DFT results

SmBi2O4Br (P4/mmm, tetragonal) was studied in DFT-r2SCAN (remark: without LO-TO splitting), where its highest-frequency Γ mode without LO–TO splitting equals 532 cm⁻¹. Sr3ScRhO6 (R-3c, rhombohedral) (T = 600 K) was studied in DFT-r2SCAN, where its ω at 50% κph accumulation equals 87 cm⁻¹ and its ω at 90% κph accumulation equals 286 cm⁻¹. Experiment gives NbS2 (R3m) a density of 4.4 g/cm³ (rhombohedral, 298 K) and a bulk modulus of 57 GPa (3-layer polytype, powder X-ray diffraction in a diamond anvil cell to 14 GPa). 3R-niobium(IV) sulfide was studied in r²SCAN+rVV10, where its zero-point lattice expansion ΔV/V equals 0.41 % of volume, its mean atomic volume Vat (T = 300 K) equals 19.92 Å^3/atom, its density at 300 K equals 4.36 g cm⁻³, its static bulk modulus B0 equals 37 GPa, its bulk modulus K at T = 0 K equals 36 GPa and its bulk modulus K at T = 300 K equals 34 GPa. Within r²SCAN + SOC, holes in DyAuPb (F-43m) (remark: The undoped crystal's own electrons and holes change the coefficient by 10 μV/K or more up to 10²⁰ per cm³ at 300 K, up to 10²⁰ at 600 K and up to 10²⁰ at 900 K, and the second set's often at heavier doping and lower temperature too. Those values, of which some even have their sign reversed, hang on the overlap, and on giving electrons and holes the same relaxation time. r2SCAN can close a real gap. In the DFT code and without spin-orbit coupling, HSE06 gives these bands no gap) is found to have a S (600 K, doping 1e+18 cm⁻³) of -50 μV/K, a S (600 K, doping 1e+19 cm⁻³) of -46 μV/K, a S (600 K, doping 1e+20 cm⁻³) of 0 μV/K and a S (600 K, doping 1e+21 cm⁻³) of 45 μV/K.